Compound  Space group  System  Theory  Result  experiment
FeSi₁₅C₈N₃₂  P1  -  r2SCAN0  energy of formation -0.71 eV per atom  -
Ba₃Ge₂Se₇  P2₁/c  K_Ba center  derived from HSE06, and from the study of a defect (r2SCAN+rVV10, against HSE06's band edges, with one trapped carrier's self-interaction removed)  distance of the dopant's acceptor level from the nearer band edge 0.50 eV  -
SrZnAl  Pnma  -  DFT (r2SCAN)  energy of formation -0.27 eV per atom  -
Ta₄GaTe₄Se₄  F4̄3m  -  DFT (r2SCAN)  density 8.17 g/cm³; energy above competing phases -7 meV/atom; cohesive energy 4.83 eV/atom; states at Fermi level 0.71 per eV per atom  -
skippenite (Bi₂TeSe₂)  -  -  optB86b-vdW  density 7.58 g/cm³; energy above competing phases 37 meV/atom  density 7.94 g/cm³ (tetradymite structure, from X-ray cell)
GaY₃N  Pm3̄m  -  r2SCAN+rVV10  net moment 0.00 μB per atom  -
Ti₃FeKO₈  Cm  neutral Vac_Ti center, at the Ti-rich extreme  r2SCAN+U  defect formation energy 12.71 eV  -
CdI2-type TiTe₂  -  (0001)-oriented surface  r2SCAN+rVV10  work function 5.03 eV  TiTe2 (1T-CdI2 type, P-3m1): work function 5.5 eV ((001) face, very-low-energy electron diffraction)
Cu₃AsTe₄  I4̄2m  Hᵢ center  r2SCAN+rVV10  binding energy of one added H atom -0.74 eV; volume that one added H atom takes up 3.7 Å³; change of the cell's net moment with one H atom added 0.00 μB  -
ZrAl3-type Pd3In  I4/mmm  -  DFT (r2SCAN)  volume 16.0 Å³ per atom  -
Ni₂Fe₃N  P4₁32  -  DFT (r2SCAN)  bulk modulus 214 GPa  -
Al₆In₁₇LaO₃₆  P1  -  DFT (r2SCAN)  density 6.52 g/cm³; energy above competing phases 51 meV/atom; cohesive energy 5.05 eV/atom  -